Calculated properties

Crystal	Space group	System	Functional	Result	experimental value
MoPd12	Im-3, no. 204	neutral Pd vacancy, in the palladium-rich limit, using a cell of 26 atoms	DFT-PBEsol	defect formation energy 1.53 eV	-
Mn2AlSi	I4/mmm, no. 139	-	DFT-r2SCAN	lattice constant a 3.713 Å; lattice constant c 7.176 Å; density 5.537 g/cm³; mean distance to the nearest neighbour 2.582 Å; shortest distance between two atoms 2.582 Å	-
GdSeO3Cl	Pnma, no. 62	N on the O site (2-fold site), sublattice concentration 1/12	DFT-r2SCAN	substitution energy 4.73 eV	-
Ta8Sn	I4/mmm, no. 139	(100) face, 14.7 Å thick film	r²SCAN+SOC	density of states within about 0.2 eV of the Fermi level 1.017 states/eV per atom	-
VW	-	(001)-oriented slab, ~9 Å slab cut parallel to the {110} planes of the cubic parent structure	DFT-r2SCAN	density of states within about 0.2 eV of the Fermi level 0.838 states/eV per atom	-
beta-B3Si	-	-	DFT-HSE06	theoretical widest gap near the Fermi level 2.153 eV; theoretical gap between filled and empty levels 2.153 eV	band gap = 2.0 eV (diffuse reflectance)
In8Bi4Se3S	C222, no. 21	-	HISS	theoretical band gap 0.00 eV	-
Al6N2P3As	Cm, no. 8	Ga on the Al site (site 6 of 6), sublattice concentration 1/18	DFT-r2SCAN	substitution energy 0.82 eV	-